## InAl7P4As4 (Pm), neutral As interstitial, 32-atom cell
HSE06 results
computed maximum bandgap in the neighbourhood of the Fermi energy: 0.297 eV
computed E_gap (HOMO-LUMO): 0.000 eV

## Pb5Sn2Se7 (C2/m), (010) surface, 13.4 Å film
HSE06 results
valence band maximum below the vacuum level: 4.48 eV

## Ba2CuO3 (Immm), (100) surface, 9.4 Å film
LDA results
work function Φ: 2.91 eV

## In2F3 (C2/m)
PBEsol results
formation energy per atom: -1.99 eV atom⁻¹

## 3R-Lu2CCl2, sheet, 1 layer
rev-vdW-DF2 results
cleavage energy: 0.23 J/m^2

## orthorhombic Hf2ZrN4 (Cmcm)
PET-OMAD-S (machine-learned potential) results
V/N: 11.7 A^3/atom

## monoclinic VPdAu (C2/c)
PET-OMat-S (machine-learned potential) results
V/N: 15.2 A^3/atom

## Ru (R-3m), neutral Ru vacancy (site 2 of 2), 36-atom cell
PBEsol results
N(E) within ~0.4 eV of EF: 0.914 states/eV per atom

## monoclinic SnSi6Ge7 (Cm)
DD-r2SCANH results
computed maximum bandgap in the neighbourhood of the Fermi energy: 0.871 eV
computed E_gap (HOMO-LUMO): 0.871 eV

## SnSe, Ga substituting for Sn in a sheet, 1 in 18
PBEsol results
work function Φ: 4.18 eV

## MoReS3Se (P2/m), sheet, 4 layers
rev-vdW-DF2 results
N(E) within ~0.2 eV of EF: 0.508 states/eV per atom

## rhombohedral BaZnAl2 (R-3m), (11-20) surface plane, 8.6 Å film
r2SCAN+D3(BJ)-ATM results
work function Φ: 3.34 eV

## zinc-blende aluminium antimonide, tungsten replacing aluminum, 1 in 27
r²SCAN results
ΔE_sub: 4.34 eV

## Ta3Mo4 (I4/mmm), (001) surface, 11.2 Å film
r²SCAN results
⟨dNN⟩: 2.736 angstrom
film thickness (nucleus to nucleus): 9.436 angstrom
smallest interatomic separation: 2.699 angstrom

## Tl2SeBr6 (I4/m), neutral Se-on-Br antisite (site 1 of 2), 36-atom cell
LDA results
net μ_spin per cell: 1 μB
highest spin moment of any atom: 0.698 μB

## tetragonal CoGa2 (P4/mmm)
LDA results
computed electronic band gap: 0.00 eV

## Hf3Co4Si4 (Immm), neutral Si-on-Co antisite, 33-atom cell
HSE06 results
N(E) within ~0.4 eV of EF: 0.320 states/eV per atom

## CdHg3Te4 (R3m), neutral H interstitial, 32-atom cell, from the pure elements
PBEsol+D3 results
remark: doubtful: it includes the strain energy of another functional's geometry
E_f: 1.13 eV

## tetragonal Nb5Cu4Si4 (I4/m), germanium replacing silicon, 1 in 12
r2SCAN+SOC results
N(E) within ~0.4 eV of EF: 0.315 states/eV per atom

## cubic W3Sn (Pm-3n)
r²SCAN results
length of lattice vector a: 5.117 angstrom
crystal density: 16.61 g cm⁻³
⟨dNN⟩: 2.634 angstrom
mean interatomic distance between tungsten and its 14 nearest neighbouring atoms: 2.974 angstrom

## tetragonal Ni3Cu (I4/mmm), neutral vacant nickel site (site 3 of 3), 32-atom cell
r²SCAN results
avg. 1NN radial relaxation around the defect (+ outward, − inward): -0.022 angstrom
maximum displacement of a host atom from its unrelaxed position: 0.056 angstrom

## cubic BaMg3 (Fm-3m), (110) surface plane, 11.0 Å film
LDA results
remark: doubtful: it includes the strain energy of another functional's geometry
specific surface energy: 0.69 J/m^2

## orthorhombic PtNiCu3 (Imm2), (010) surface plane, 7.0 Å film
HSE06 results
computed electronic band gap: 0.00 eV

## VPd12Ag3 (P4/mmm), neutral Ag vacancy (site 2 of 2), 32-atom cell
LDA results
N(E) within ~0.4 eV of EF: 1.075 states/eV per atom

## hexagonal TaRh3 (P6_3/mmc)
HSEsol results
V/N: 13.9 A^3/atom
measured: TaRh3 (Pm-3m): volume = 14.38 Å³/atom (diffraction)

## orthorhombic AlGa3Sb2As2 (Amm2)
mTASK results
effective mass of electrons: 0.08 mₑ

## tetragonal CaB2H8 (P4_2/m), strontium replacing calcium, 1 in 4
HSE06 results
computed maximum bandgap in the neighbourhood of the Fermi energy: 6.686 eV
computed E_gap (HOMO-LUMO): 6.686 eV

## TiV3C2P2 (P3m1), S substituting for P (next to 3 Ti and 3 V), 1 in 8
PBEsol results
ΔE_sub: -0.45 eV

## hexagonal CrPt3 (P6_3/mmc), (0001) surface plane, 11.2 Å film
HSE06 results
remark: doubtful: the cells may be in different spin or electronic states, so their differences needn't come from the stated change
work function Φ: 5.21 eV

## hexagonal Ba3MnN3 (P6_3/m), (0001) surface plane, 5.4 Å film
PET-OMat-S (machine-learned potential) results
specific surface energy: 0.26 J/m^2

## orthorhombic VW3N4 (Imm2), (100) surface plane, 4.2 Å film
PBEsol+DMFT results
highest long-lived on-site d-electron moment in the paramagnetic (PM) phase: 0.247 μB
maximum equal-time d-shell moment: 1.791 μB
quasi-particle mass in units of the bare band mass: 1.047

## tetragonal CaCo2BP (I4mm), (100) surface plane, 5.4 Å film
r²SCAN results
work function Φ: 4.07 eV